IrO2 [Pa-3]; Meep, on r2SCAN; WGP ER (λ = 193 nm) 30.4 dB; pass-axis transmittance of the wire grid at 193 nm 26 %
monoclinic K2NaBP2 [No. 12]; HSE06; κph(300 K) along a from HSE06 Boltzmann transport calculations 0.69 W/mK; lattice thermal conductivity κb at 300 K from HSE06 BTE calculations 0.98 W/mK; lattice part of the thermal conductivity parallel to c at 300 K (Boltzmann transport theory, HSE06 hybrid DFT) 0.91 W/mK; mean free path above which phonons carry half of the heat at 300 K (Boltzmann transport, HSE06) 5.8 nm; average isotopically pure lattice thermal conductivity at 300 K (BTE, HSE06) 0.87 W/mK; four-phonon scattering rate normalized to the total rate for heat-carrying phonons at 300 K (BTE at the HSE06 level) 21.3 %
trigonal SrGeTeO6 [No. 149]; r2SCAN; largest eigenvalue of κ_lat (r2SCAN, phonon BTE, T = 300 K) 12.30 W/mK
orthorhombic TlAgS [No. 62]; HSE06; calculated band-gap energy 1.1 eV
La(CN2)Cl [P21/m]; r2SCAN; largest eigenvalue of κ_lat (r2SCAN, phonon BTE, T = 300 K) 4.24 W/mK
hexagonal MgZr5In3 [No. 193]; r2SCAN; shear modulus 54 GPa; Young modulus 137 GPa
andalusite (Al2SiO5); harmonic phonons in HSE06 (as a correction to r2SCAN's); one-dimensional root-mean-square displacement of oxygen at 298 K (HSE06) 0.07 Å; phonon band centre ωav of O at the HSE06 level 548 cm-1
cubic WSi [No. 198]; r2SCAN; magnetic moment 0.0 μB/atom
tetragonal Sc3TaCo4 [No. 123]; r2SCAN; shear modulus 75 GPa; Young modulus 188 GPa
Bi2Ga2Te5 [P-3m1]; r2SCAN+rVV10; volume per atom 30 Å^3/atom
Y6Pt2C [C2/m]; HSE06; E_f -0.7 eV/atom
orthorhombic MgZnS2 [No. 31]; r2SCAN+rVV10; volume per atom 21 Å^3/atom
CuSbSe [Pmn21]; r2SCAN; E_f -0.1 eV/atom
inverse perovskite Sc3InN(110) surface; r2SCAN; work function 2.8 eV
monoclinic Hf2Se3(110) surface [No. 9]; r2SCAN+rVV10; surface energy γ 0.9 J m⁻²
Cd4TeSeS2 [I-4]; HSE06; calculated min. direct gap 1.64 eV; volumetric mass density 5.24 g/cc; E_hull (compound itself excluded from the hull) 20 meV atom⁻¹
orthorhombic Mg3ZnSe4 [No. 31]; r2SCANh; volume per atom 25 Å^3/atom
monoclinic Sc3SbO7 [No. 4]; HSE06; volume per atom 12 Å^3/atom
AgTa3O8 [Ibam]; r2SCAN; magnetic moment 0.0 μB/atom
CuIn2AsSe2 [I-4m2]; r2SCAN+rVV10; volumetric mass density 5.71 g/cc; E_hull (compound itself excluded from the hull) 9 meV atom⁻¹; cohesive energy Ec 3.45 eV/atom
orthorhombic Sb4Te3S3 [No. 26]; HSE06+D3; calculated min. direct gap 0.80 eV; calculated band gap with SOC 0.54 eV; volumetric mass density 6.08 g/cc; E_hull (compound itself excluded from the hull) 44 meV atom⁻¹
orthorhombic Co2Si [No. 62]; r2SCAN+rVV10; volumetric mass density 7.80 g/cc; E_hull (compound itself excluded from the hull) 3 meV atom⁻¹; cohesive energy Ec 5.27 eV/atom; D(EF) 0.48 per eV per atom; vs observed: density 7.42 g/cm³ (α (orthorhombic))
cubic HfMnCo4(331) surface [No. 216]; r2SCAN; surface energy γ 2.6 J m⁻²
Zn2TiO4 [P4322]; r2SCAN; volume per atom 11 Å^3/atom; vs observed: volume 10.81 Å³/atom (diffraction)